NaNbO3 (space group #161) was studied in LDA, where its computed band gap equals 2.76 eV. As measured, NaNbO3 (Pbcm) has a band gap of 3.4 eV (approximate typical value).
beta-Ge3N4 (initial space group P63/m) was studied in PBE0, where its computed band gap equals 3.98 eV.
AgNbS3 (space group R3c) (+1.2% uniaxial strain along [1-100]) was studied in HSE06@PBE, where its computed band gap equals 0.92 eV.
CaMg2Sb2 (space group P-3m1) was studied in HSE06@PBE, where its computed band gap equals 1.32 eV.
Within GW (G0W0 from PBE), wurtzite MgO (space group P63mc) (+1.6% uniaxial strain along [0001]) is found to have a computed band gap of 5.71 eV. In the lab, unstrained MgO (Fm-3m) shows a band gap of 7.7 eV (direct, optical).
Within rSCAN, 3C-SiC (space group #216) (+3% (111) biaxial strain) is found to have a computed band gap of 1.57 eV. As measured, unstrained SiC (3C, F-43m) has a band gap of 2.4 eV (300 K).
Within HSE06, Cu3TeS3Cl (space group #160) (under +4.5% shear between [1-100] and [11-20]) is found to have a computed band gap of 1.64 eV.
Within PBE+D3, Sb3AsSe3 (space group #160) is found to have a computed band gap of 0.71 eV.
Within PBEsol, Ag4CuAl5 (space group #187) (P = 4.5 GPa) is found to have a computed band gap of 0.00 eV.
Within HSE06@PBE, ordered Ge0.5Si2.5N4 (space group #6) (+2.4% (010) biaxial strain) is found to have a computed band gap of 5.10 eV.
Pb2SrZr3O9 (space group #123) was studied in PW91, where its computed band gap equals 2.66 eV.
Within HSE06, SiO2 (space group #15) (uniaxial [010] strain of -4.5%, laterally clamped) is found to have a computed band gap of 7.56 eV. Experiment gives unstrained SiO2 (amorphous) a band gap of 8.9 eV (approximate).
Bi2Te3 (space group R-3m) (+0.75% biaxial strain in the (0001) plane) was studied in HSE06@PBE, where its computed band gap equals 0.47 eV. In the lab, unstrained Bi2Te3 (R-3m) shows a band gap of 0.14 eV (298 K, indirect).
In2Ga2AlSb5 (space group C2) was studied in r2SCAN, where its computed band gap equals 0.34 eV.
Within LDA, an ultrathin sheet of PdTa2S5 (at the lattice parameters of PdTa2Se5) is found to have a computed band gap of 0.21 eV.
Within LAK, In4PAs3 (space group Pmm2) (+2.4% biaxial strain in the (001) plane) is found to have a computed band gap of 0.28 eV.
Within HSE06@PBE, Tl2AgAsI6 (space group Fm-3m) (at 2 GPa) is found to have a computed band gap of 0.71 eV.
YScInN3 (space group #12) (P = 8 GPa) was studied in PBEsol, where its computed band gap equals 1.00 eV.
Within PBE, an ultrathin sheet of GeBiSbS4 (remark: doubtful: so small a gap may close between the k-points) is found to have a computed band gap of 0.08 eV.
Within HSE06, B2 ScRh is found to have a computed band gap of 0.00 eV. Measurements on it find a band gap of 0 eV (CsCl type, a metal, no gap).
H2MnO2 (space group #12) (uniaxial [100] strain of +1%) was studied in rev-vdW-DF2, where its computed band gap equals 0.83 eV.
Within revPBE+D3(BJ), InSb (space group #59) is found to have a computed band gap of 0.00 eV. In the lab, InSb (sphalerite, F-43m) shows a band gap of 0.17 eV (300 K, direct).
HfSnS2Te2 (space group #156) (biaxially strained by +1% in the (0001) plane, cell otherwise fixed) was studied in optB88-vdW, where its computed band gap equals 0.00 eV.
B1 NaF (uniaxial [110] strain of -2%) was studied in LDA, where its computed band gap equals 6.48 eV. Measurements on unstrained NaF (Fm-3m) find a band gap of 11.5 eV (approximate value).
Within r2SCAN, SrPbTiSnO6 (space group Pmm2) (on the lattice of BaSrTiSnO6) is found to have a computed band gap of 3.08 eV.
Within PBE, ordered In0.5Al0.5N (space group #156) (uniaxial [0001] strain of +1.5%, laterally clamped) is found to have a computed band gap of 0.76 eV. Measurements on In0.5Al0.5N (alloy, wurtzite, P63mc) find an optical gap of 2.56 eV (film, sputtered on sapphire, degenerate n-type 10^20-10^21 cm-3, Burstein-Moss shifted).
CuNbO3 (space group #12) was studied in HSE03, where its computed band gap equals 1.99 eV. When CuNbO3 (phase not stated) is measured, the band gap is 2.0 eV (approximate).
Within PBEsol, Th3Al2 (space group #127) is found to have a computed band gap of 0.00 eV. As measured, it has a band gap of 0 eV (tetragonal, a metal, no gap).
SnZnO2 (space group P4mm) was studied in LDA+U, where its computed band gap equals 1.42 eV.
wurtzite GaN (uniaxial [1-100] strain of +1%) was studied in GW (G0W0 from PBE), where its computed band gap equals 2.47 eV. Experiment gives unstrained GaN (wurtzite, P63mc) a band gap of 3.5 eV.
GaAl2BAs4 (space group Cm) was studied in r2SCAN, where its computed band gap equals 0.49 eV.
Within GW (G0W0 from PBEsol), ordered Zr0.5Ti0.5O2 (space group #65) (+2% (001) biaxial strain) is found to have a computed band gap of 3.44 eV. In experiments on unstrained Zr0.5Ti0.5O2 (alloy, Pbcn), the band gap is 3.65 eV (diffuse reflectance at room temperature).